Computed values

At the HSEsol level, BiFeO₃ (space group R3c) (biaxially strained by +1% in the (101̄0) plane) shows a maximum site-projected spin moment of 3.958 μB. Measurements on BiFeO3 (R3c) find an ordered moment of 3.9 μB (for Fe, give or take 0.2, including the spin that spreads onto neighbouring oxygen, at 5 K, by inelastic neutron scattering, on a single crystal).
According to PW91, a two-dimensional crystal of Ca₂FeO₃Cl (biaxial in-plane strain ε = +2%) has a maximum site-projected spin moment of 3.681 μB.
At the DFT-r2SCAN level, Rb₂K₄Cr₂O₇ (space group P2₁/c) shows a maximum site-projected spin moment of 1.790 μB.
According to PBE+U, Sr₄VMo₂O₁₂ (space group P1̄) has a maximum site-projected spin moment of 0.990 μB.
At the vdW-DF-cx level, CsNiCl₃ (space group P6₃/mmc) (+2.4% axial strain along [0001] at fixed cross-section) shows a maximum site-projected spin moment of 1.428 μB, an elastic strain energy of 2.669 meV atom⁻¹ and a stress along the uniaxial loading direction (positive for tension) of 1.380 GPa. Experimentally, unstrained CsNiCl3 (P63/mmc) has an ordered moment of 0.9 μB (for Ni, neutron diffraction).
According to PBE+U, Na₃Tl₂CoO₄ (space group Pmn2₁) has a maximum site-projected spin moment of 2.920 μB.
According to rSCAN, NaLiMn2O4 (space group Pmm2) has a maximum site-projected spin moment of 3.703 μB.
At the PBE+D3(BJ) level, ordered TiCl₁.₅I₁.₅ (space group Amm2) (+1% axial strain along [100] at fixed cross-section) shows a maximum site-projected spin moment of 0.136 μB, an elastic strain energy of 0.225 meV atom⁻¹ and a stress along the uniaxial loading direction (positive for tension) of 0.569 GPa.